Calculated properties

tetragonal Hf5Pt3 in P-4m2 was studied in r2SCAN-L, where its cell volume per atom equals 18.7 Å³/atom.
monoclinic Au2CdSiS3Te in Cm was studied in r2SCAN+SOC, where its cell volume per atom equals 24.0 Å³/atom.
trigonal Cu3Ir4Ge2 in P-3m1 was studied in MS-PBEl, where its cell volume per atom equals 13.1 Å³/atom.
Within GGA-PBEsol, YGaAs2 in P-4m2 is found to have a cell volume per atom of 27.7 Å³/atom.
Within HISS, Ir2CuAl4 in R-3m is found to have a cell volume per atom of 14.4 Å³/atom.
LiAlS2 in P-4m2 was studied in r2SCANh, where its cell volume per atom equals 19.4 Å³/atom.
TiZrCN in R3m was studied in GGA-PBEsol, where its cell volume per atom equals 11.0 Å³/atom.
Within r2SCAN+D3(BJ), monoclinic Ga2TeSe2 in Cm is found to have a cell volume per atom of 27.2 Å³/atom. As measured, Ga2TeSe2 (I41md) has a volume of 28.26 Å³/atom (diffraction).
Within optB88-vdW, monoclinic SnPt2S2Se4 in Cm is found to have a cell volume per atom of 22.7 Å³/atom.
rhombohedral Ga4AlN3Sb2 in R3m was studied in HSE06 hybrid DFT, where its cell volume per atom equals 16.6 Å³/atom.
Cu2MnGeS2Te2 in Fmm2 was studied in GGA-PBEsol, where its cell volume per atom equals 22.1 Å³/atom.
orthorhombic BaCa2O3 in Immm was studied in MS1, where its cell volume per atom equals 17.3 Å³/atom.
hexagonal Co3Si in P6_3/mmc was studied in GFN1-xTB (tight binding), where its cell volume per atom equals 10.5 Å³/atom.
Within HSEsol, monoclinic YNi in P2_1/m (remark: doubtful: it relaxed to a cell whose proportions differ from the given one's by over 8%) is found to have a cell volume per atom of 19.3 Å³/atom. Measurements on YNi (Pnma) find a volume of 20.34 Å³/atom (diffraction).
Within r2SCAN meta-GGA, Na2CaHfTe4 in P2/m (-1.6% biaxial strain in the (001) plane) is found to have a cell volume per atom of 30.0 Å³/atom.
tetragonal ZrWCoSi2 in I-4m2 (+1.5% biaxial strain in the (110) plane) was studied in r2SCAN meta-GGA, where its cell volume per atom equals 15.5 Å³/atom.
rhombohedral Ca2Zn3O5 in R3m was studied in MACE-MPA-0 (machine-learned potential), where its cell volume per atom equals 14.6 Å³/atom.
rhombohedral Pb2Cd3STe4 in R3m was studied in HSE06 hybrid DFT, where its cell volume per atom equals 37.8 Å³/atom.
LaPbO2Br in I4mm was studied in GGA-PBEsol, where its cell volume per atom equals 21.3 Å³/atom.
orthorhombic CaZnSi in Cmcm was studied in PET-OMat-S (machine-learned potential), where its cell volume per atom equals 21.1 Å³/atom.
L12 TiAl3 in Pm-3m (+0.5% biaxial strain in the (001) plane) was studied in mBEEF, where its cell volume per atom equals 15.5 Å³/atom.
monoclinic CsRbH4N2 in Pm (+3% biaxial strain in the (001) plane) was studied in GGA-PBEsol, where its cell volume per atom equals 16.6 Å³/atom.
Within GGA-PBEsol, cubic Mg3CdTe4 in P-43m (-0.5% uniaxial strain along [111]) is found to have a cell volume per atom of 33.5 Å³/atom.
Within SevenNet-l3i5 (machine-learned potential), orthorhombic Y2ScInN4 in Cmmm (-3% uniaxial strain along [010]) is found to have a cell volume per atom of 13.6 Å³/atom.
Within r2SCAN meta-GGA, tetragonal Ta2AuAl in I4/mmm is found to have a cell volume per atom of 16.8 Å³/atom.
Within PET-OMAD-S (machine-learned potential), LiNbO3-type MgTiO3 (-1% uniaxial strain along [0001]) is found to have a cell volume per atom of 10.1 Å³/atom. As measured, unstrained MgTiO3 (R-3) has a volume of 10.25 Å³/atom (diffraction).
D019 Ni3In (+3% biaxial strain in the (11-20) plane) was studied in PET-OMat-S (machine-learned potential), where its cell volume per atom equals 13.4 Å³/atom.
Within PET-MAD-S 1.6 (machine-learned potential), tetragonal PtS in P4_2/mmc is found to have a cell volume per atom of 18.6 Å³/atom. Experiment gives PtS (P42/mmc) a volume of 18.36 Å³/atom (diffraction).
trigonal TiMoSi2C4 in P3m1 (at 4 GPa) was studied in optB88-vdW, where its cell volume per atom equals 11.6 Å³/atom.
Within r2SCAN meta-GGA, L12 Fe3Ge (-1% uniaxial strain along [111]) is found to have a cell volume per atom of 12.2 Å³/atom. Experiment gives unstrained Fe3Ge (P63/mmc) a volume of 12.21 Å³/atom (diffraction).
orthorhombic Al5N2Sb3 in Imm2 was studied in HISS, where its cell volume per atom equals 19.3 Å³/atom.
Within OFR2, ZrAuZn4 in P6/mmm is found to have a cell volume per atom of 15.7 Å³/atom.